Task: estimate the r2SCAN meta-GGA result for Ti₂W₁₁Al [Cmmm, No. 65] (NM calculation).
Answer: enthalpy of formation -0.02 eV atom⁻¹

Q: What does r2SCAN meta-GGA give for the (011̄2) facet of Ag₄CrSn₃Te₈ [R3̄m, No. 166]?
A: The γ_surf is 0.26 J m⁻².

Task: estimate the HSE06 hybrid DFT result for Na₄O(SO₄) [P2₁, No. 4].
Answer: computed E_gap 3.89 eV

Q: What does r2SCAN meta-GGA give for Y2Zr3C2N3 [I4/mmm]?
A: The bulk modulus B is 206 GPa.

Q: What does r2SCAN+U give for Cu2MgMn2O6 [C2/m]?
A: The computed E_gap is 0.21 eV.

Q: What does r2SCAN meta-GGA give for Ba₈Au₉Bi₉ [P6₃mc, No. 186]?
A: The volumetric mass density is 8.84 g/cc, the formation energy with respect to competing phases is 40 meV/atom, the crystal binding energy relative to isolated atoms is 3.43 eV atom⁻¹ and the electronic density of states at the Fermi level N(EF) is 0.17 per eV per atom.

Task: estimate the r2SCAN meta-GGA result for PbSn(BO3)2 [R-3].
Answer: volumetric mass density 6.08 g/cc, formation energy with respect to competing phases -2 meV/atom and crystal binding energy relative to isolated atoms 5.70 eV atom⁻¹

Q: What does r2SCAN+rVV10 give for Cu₂CdSiSe₄ [P4̄2m, No. 111]?
A: The bulk modulus B is 70 GPa.

Q: What does HSE06 hybrid DFT give for Y₃Bi₅O₈I₄Br₄ [Cmm2, No. 35]?
A: The computed smallest direct band-gap energy Eg,dir is 3.11 eV.

Task: estimate the DFT (PBEsol) result for MnAg₃In₂ [Pm, No. 6].
Answer: enthalpy of formation 0.09 eV atom⁻¹

Q: What does r2SCAN meta-GGA give for Rb₆K₁₂Tm₅AuV₁₂O₄₈ [C2/m, No. 12] (remark: 4f levels left out)?
A: The computed E_gap is 1.60 eV.

Q: What does r2SCAN+rVV10 give for the (100) facet of MgIn₂SnN₄ [I4̄, No. 82]?
A: The ionization energy is 4.38 eV.

Q: What does r2SCAN+rVV10 give for the (001) facet of V₂O₅ [Pnma, No. 62]?
A: The ionization energy is 9.09 eV.

Q: What does r2SCAN+U (on a learned potential's structures, which DFT didn't relax again where its forces were small, with any size correction from that potential's own relaxations) give for cubic Na₂MoO₄ (ion: H, by: interstitial, directions: 3)?
A: The 3D migration barrier of interstitial H is 0.2 eV.

Task: estimate the r2SCANh result for Ni6Mo2Sb2O17 [R32].
Answer: computed smallest direct band-gap energy Eg,dir 3.71 eV, bandgap calculated with spin–orbit coupling (SOC) 3.69 eV, volumetric mass density 5.53 g/cc and formation energy with respect to competing phases 44 meV/atom

Q: What does r2SCAN+rVV10 give for a neutral O vacancy in PtSn3O8 [Pmn21]?
A: The total magnetic moment change ΔM upon vacancy formation is 0.00 μ_B.

Task: estimate the r2SCAN meta-GGA result for La₂SnTe [R3̄m, No. 166].
Answer: enthalpy of formation -1.42 eV atom⁻¹

Task: estimate the r2SCAN meta-GGA result for Mo₃S₃I [R3̄, No. 148] (remark: the magnetic order is undecided).
Answer: magnetization M 0.10 μ_B/atom

Q: What does r2SCAN meta-GGA give for MnNi [Pnma]?
A: The max. atomic moment is 3.58 μ_B, the spontaneous magnetization is 0.00 T, the abs(P(EF)) is 0.00 % and the energy change from FM to the most stable non-FM ordering is -174 meV per magnetic atom.

Task: estimate the RPBE result for the (112̄1) facet of AcPtPb [P6̄2m, No. 189].
Answer: C adsorption energy (RPBE) 3.44 eV, E_ads of CH₃ (RPBE) 0.78 eV and RPBE ΔΔE_ads (C − CH₃) 2.65 eV

Task: estimate the r2SCAN meta-GGA result for Tl2CeO3 [C2/m].
Answer: average volume per atom 18.7 A^3/atom

Q: What does r2SCAN meta-GGA give for the (103) surface of IrOs2O6 [P42/mnm]?
A: The vacuum work function is 5.04 eV.

Task: estimate the HSE06 hybrid DFT result for CaPtSiO₅ [Pbam, No. 55].
Answer: computed smallest direct band-gap energy Eg,dir 3.28 eV

Task: estimate the Slack's formula on r2SCAN's elastic constants result for LiCaLaWO₆ [Pc, No. 7].
Answer: κL (Slack, 300 K) 4.0 W m⁻¹ K⁻¹

Q: What does r2SCAN meta-GGA give for Zn3(BO3)2 [P-1]?
A: The average volume per atom is 11.3 A^3/atom.
Measurements on Zn3(BO3)2 (Cc) find a volume of 11.16 Å³/atom (diffraction).

Q: What does r2SCAN+U give for the (100) facet of Fe₇CrMo₁₂O₄₈ [P1, No. 1]?
A: The adsorption energy of H₂O at a cation site is -0.92 eV, the adsorption energy of NH₃ at a cation site is -1.30 eV and the E_ads(H₂O) − E_ads(NH₃) on a metal or metalloid ion is 0.38 eV.

Task: estimate the r2SCAN+rVV10 result for NaPtSc₆I₁₂ [R3̄, No. 148] (remark: the magnetic order is undecided).
Answer: magnetization M 0.05 μ_B/atom

Task: estimate the r2SCAN meta-GGA result for Fe₃Zn₂B [P4₁32, No. 213].
Answer: average volume per atom 11.2 A^3/atom

Task: estimate the r2SCAN meta-GGA result for the (100) facet of PaPtAl [F4̄3m, No. 216].
Answer: γ_surf 1.53 J m⁻²

Q: What does r2SCAN meta-GGA give for the (110) surface of CaO [Cmcm]?
A: The γ_surf is 0.90 J m⁻².
Experimentally, CaO (Fm-3m) has a mean surface energy of 1.31 J/m² (296 K, total surface energy, heat of solution).

Q: What does r2SCAN meta-GGA give for Sr8O7(O2) [C2/c]?
A: The average surface energy of the equilibrium crystal shape is 0.58 J m⁻², the percentage of total facet area from the dominant form in the equilibrium morphology is 69 %, the equilibrium morphology flatness is 1, the degree of elongation of the equilibrium particle shape is 1.12, the sphericity Ψ of the equilibrium particle shape is 0.80 and the E_f of a 5 nm nanoparticle is -2.690 eV atom⁻¹.

Task: estimate the HSE06 hybrid DFT result for anti-Ruddlesden-Popper Sr₄P₂O [I4/mmm, No. 139].
Answer: computed E_gap 1.93 eV